First-principles data

Q: What does PBE give for cesium cobalt trichloride in #194 (at p = 1 GPa)?
A: The spin polarization ratio near the Fermi energy is -99.62 % and the largest on-site spin moment is 2.470 μ_B.
In the lab, CsCoCl3 (P63/mmc) shows an ordered moment of 3.11 μB (for Co, extrapolated to 0 K, by neutron diffraction, on a single crystal).

Q: What does PBE+D3 give for Mg2SnSiN4 in #82 ((001) in-plane biaxial strain of +2%, no out-of-plane cell relaxation)?
A: The m_h* (harmonic average over directions) is 1.048 m₀.

Q: What does PBE give for InAlGe in #194 (at p = 4 GPa) (remark: doubtful)?
A: The average DOS within approximately ±0.2 eV of the Fermi level is 0.421 states/eV per atom.

Q: What does SevenNet-0 (machine-learned potential) give for anatase hafnium oxide?
A: The lowest zone-center optical phonon frequency (negative if imaginary) is 104.8 cm-1.

Task: estimate the MACE-MPA-0 (machine-learned potential) result for rhombohedral antimony in #166 (at p = 1.5 GPa) (remark: doubtful: it relaxed to a cell whose proportions differ from the given one's by over 8%).
Answer: atomic volume 31.1 Å^3/atom
Experiment gives Sb (R-3m) at ambient pressure a volume of 29.96 Å³/atom (4 K, diffraction).

Task: estimate the PBE result for BiRuO3 in #99 (remark: doubtful: it includes the strain energy of another functional's geometry).
Answer: enthalpy of formation -0.68 eV per atom

Task: estimate the PBE result for C14 Laves phase TaCo2 (AFM, alternating (11-20) planes).
Answer: atomic volume 12.6 Å^3/atom
Measurements on TaCo2 (Fd-3m) find a volume of 12.59 Å³/atom (diffraction).

Task: estimate the rev-vdW-DF2 result for NbWTe4 in #187.
Answer: atomic volume 26.1 Å^3/atom